Calculated properties

Measurements on NaI (Fm-3m) find a band gap of 5.9 eV. We ran AM05+SOC on cubic NaI (Fm-3m) and found that its computed band gap is 3.40 eV.

Experiment gives unstrained AlP (F-43m) a band gap of 2.5 eV. When AlP (R-3m) (on the lattice of GaP) is calculated with HSE06@PBE, the computed band gap is 1.19 eV.

We ran PW91 on GaGeSbSe4 (I-4m2) (at 1.5 GPa) and found that its computed band gap is 0.00 eV.

We ran PBE0@PBE on BaCaSb4O12 (P-31m) (+1.6% biaxial strain in the (0001) plane) and found that its computed band gap is 5.06 eV.

Experimentally, SrTiO3 (Pm-3m) has a band gap of 3.2 eV (298 K). When cubic SrTiO3 (Pm-3m) is calculated with GW (G0W0 from PBE), the computed band gap is 3.37 eV.

We ran PBEsol on Ti4TaNb2Al9 (Pmmm) (+3% biaxial strain in the (010) plane, other dimensions held) and found that its computed band gap is 0.00 eV.

As measured, NaNbO3 (orthorhombic perovskite, Pbcm) has a band gap of 3.45 eV. We ran PBE0 on NaNbO3 (R3m) and found that its computed band gap is 4.52 eV.

We ran PBE on cubic Mg$_{2}$PtPd (Fm-3m) (uniaxially strained by +0.5% along [111]) and found that its computed band gap is 0.00 eV.

We ran PW91 on trigonal ordered Ge$_{0.75}$Si$_{0.25}$ (P-3m1) ((11-20) plane strained biaxially by +2%) and found that its computed band gap is 0.00 eV.

When HfMoC2 (R-3m) is calculated with revTPSS, the computed band gap is 0.00 eV.

When orthorhombic TiTaW$_{6}$ (Pmmm) ((001) plane strained biaxially by +1.6%) is calculated with PBEsol, the computed band gap is 0.00 eV.

We ran PBEsol on tetragonal BiCo$_{6}$InN$_{2}$ (P4/mmm) and found that its computed band gap is 0.00 eV.

When Ga2AlNAs2 (Imm2) is calculated with PBE+D4, the computed band gap is 0.00 eV.

When antiperovskite Li$_{3}$OCl ((111) plane strained biaxially by +1.5%) is calculated with r²SCAN, the computed band gap is 5.43 eV.

When monoclinic GaAsP$_{2}$Se$_{6}$ (P2$_{1}$) ((100) plane strained biaxially by -2%) is calculated with PBEsol, the computed band gap is 0.34 eV.

As measured, In0.5Ga1.5O3 (alloy) has a band gap of 4.55 eV (PLD film). When monoclinic ordered In$_{0.5}$Ga$_{1.5}$O$_{3}$ (Cm) (uniaxially strained by -3% along [001]) is calculated with PBE, the computed band gap is 1.28 eV.